trigonal copper barium tin sulfide (P3121) by DD-r²SCANH with spin-orbit coupling => computed band gap 1.6 eV; vs lab value: band gap = 1.96 eV (powder, 295 K, diffuse reflectance)
tetragonal FeRhReO6 (iron rhodium rhenium oxide) (P-421m) by r²SCAN+rVV10 => formation energy from the elements -1.5 eV/atom
monoclinic MnMoF5 (manganese molybdenum fluoride) (C2/c) by a study of an altermagnet's splitting in HSE06 (with r²SCAN+U's k-mesh correction) => average altermagnetic spin splitting (HSE06) 0.018 eV
tetragonal rubidium tetrafluoroborate (I41/amd), gap: HSE06, wavelength: 280, thickness: 500 by an independent-particle absorption spectrum (r²SCAN, shifted to HSE06's gap) => computed energy of the absorption threshold above the fundamental gap 0.79 eV, spread in the absorption edge across light polarizations 0.05 eV, α at λ = 280 nm 0.00 per μm, theoretical maximum solar cell efficiency for a film 500 nm thick 0.0 %, 280 nm refractive index 1.38, birefringence at 280 nm 0.000; vs lab value: RbBF4 (Pnma): refractive index = 1.333 (at 589 nm)
orthorhombic intermetallic Sr2Pb (Pnma) by r²SCAN => theoretical density 5.41 g/cm^3, formation energy with respect to competing phases -77 meV per atom, crystal binding energy relative to isolated atoms 2.85 eV/atom
monoclinic CuMnInTe3 (copper manganese indium telluride) (Cm) by r²SCAN linear response => width of the magnon spectrum calculated by linear response 12 meV, linear-response Curie–Weiss temperature ΘCW -126 K, magnon velocity vm calculated by the linear-response method 7.7 km/s
monoclinic RbAgZrTe3 (rubidium silver zirconium telluride) (P21/m) by r²SCAN+rVV10 => magnetic moment per atom 0.0 μB per atom
Tl2MnFe2S5 (Imm2) by r²SCAN => theoretical density 5.41 g/cm^3, formation energy with respect to competing phases 68 meV per atom, crystal binding energy relative to isolated atoms 3.77 eV/atom
monoclinic CoFeO2(OH)2 (P21/c) by r²SCAN => formation energy from the elements -1.3 eV/atom
VMo2P (P42/mmc) by r²SCAN => magnetic moment per atom 0.0 μB per atom
rhombohedral Tl2Ba(SeO4)2 (R-3m) by r²SCAN => volume per atom 17 Å³ per atom
rhombohedral barium cobaltite (R-3m) by r²SCAN => formation energy from the elements -2.0 eV/atom